Sn2GeSi (space group C2/m), (110) surface, 18.3 Å film, hydrogen-capped; RPBE+D3 (remark: doubtful: it includes the strain energy of another functional's geometry); surface energy referenced to the bulk and molecular H2: 0.599 J m-2
TlInN2 (space group P3m1), neutral In-on-Tl antisite (site 2 of 2), 32-atom cell, from the pure elements; GGA-PBE (remark: doubtful: it includes the strain energy of another functional's geometry); defect formation enthalpy ΔHf: -1.90 eV
C54 TiSi2 (space group Fddd); PW91; density of states N(E) averaged over approximately EF ± 0.2 eV: 0.365 states/eV per atom
SrZn2N2 (space group P2/m), (110)-oriented surface, 5.1 Å thick; GGA-PBEsol; density of states N(E) averaged over approximately EF ± 0.2 eV: 0.063 states/eV per atom
argutite (GeO2), (101)-oriented surface, 4.8 Å thick; LDA; theoretical bandgap energy: 3.41 eV; vs measured: bulk GeO2 (rutile, P42/mnm): band gap = 4.6 eV (single crystal, spectroscopic ellipsometry)
K2CuAs (space group Cmcm), (010) surface, 11.4 Å film; PBE+D3 (remark: doubtful: it includes the strain energy of another functional's geometry); surface energy σ: 0.91 J m-2
Pd2GeSi (space group P4/mmm), (110)-oriented surface, 6.5 Å thick; GGA-PBEsol; workfunction: 4.72 eV
InGaSSe (space group R3m); PET-OMAD-S+D3(BJ) (machine-learned potential); stiffness matrix element C44: 11.71 GPa
CdHgSSe (space group R3m), (11-20)-oriented surface, 4.2 Å thick; revPBE+D3(BJ); ionization potential (IP): 5.60 eV
Co3NiSi8 (space group Pm-3m), Si-site Al, substituted fraction x = 1/16; MACE-MPA-0 (machine-learned potential); substitution energy: -0.09 eV
Pd (space group Fm-3m), (111) surface, 11.2 Å film; GGA-PBEsol; ⟨dNN⟩: 2.734 Å; film thickness (nucleus to nucleus): 8.934 Å; smallest interatomic separation: 2.730 Å
R-Nb2O5, (110)-oriented surface, 11.0 Å thick; GGA-PBE; CBM depth below vacuum: 4.24 eV; vs measured: Nb2O5 (phase not stated): electron affinity = 4.25 eV
zincblende SiGe (space group F-43m), Si-site Ga, dopant: Ga, 12.5%; PW91; theoretical widest gap in the density of states around EF: 0.359 eV; theoretical energy gap between occupied and unoccupied states: 0.000 eV; vs measured: Si0.5Ge0.5 (alloy, amorphous): optical gap = 1.43 eV (film, hydrogenated a-Si,Ge:H, about 50 at.% Ge, magnetron sputtered, Tauc plot)
ilmenite-type MnNiO3 (space group R-3), neutral O vacancy, 40-atom cell, from the pure elements; GGA-PBEsol; defect formation enthalpy ΔHf: 3.55 eV
MgZnO2 (space group P3m1); HSE06@PBE; theoretical lowest direct band-gap energy E_dir: 3.584 eV; vs measured: MgZnO2 (alloy, P63mc): band gap = 4.5 eV (film)
VS2 (space group P-3m1); PBE+D3(BJ); density of states N(E) averaged over approximately EF ± 0.4 eV: 0.601 states/eV per atom
zincblende SnC (space group F-43m), (110)-oriented surface, film thickness: 7.1 Å, termination: H; GGA-PBEsol; CBM depth below vacuum: 2.47 eV
Ba3Si4 (space group P42/mnm), Cs substituting for Ba (site 2 of 3), 1 in 12; MACE-MPA-0 (machine-learned potential); substitution energy: 1.26 eV
CsKPtCl3Br3 (space group R3m); GGA-PBE; volume per atom: 33.3 Å³ per atom
TiMo (space group Cmmm), (100)-oriented surface, 9.5 Å thick; GGA-PBE; density of states N(E) averaged over approximately EF ± 0.2 eV: 1.343 states/eV per atom
SnGe2 (space group P3m1), neutral H interstitial, 24-atom cell; r²SCAN; largest atomic shift in the host crystal: 0.516 Å
HgZnTe2 (space group P3m1); GGA-PBE; volume per atom: 33.1 Å³ per atom
NbW2CrP2 (space group P4mm), (110)-oriented surface, 4.5 Å thick; r²SCAN (remark: doubtful); theoretical bandgap energy: 0.00 eV
ScAlO3 (space group R3c); rigid-ion Morse (force field); lowest zone-center optical phonon frequency (negative if imaginary): 216.0 cm-1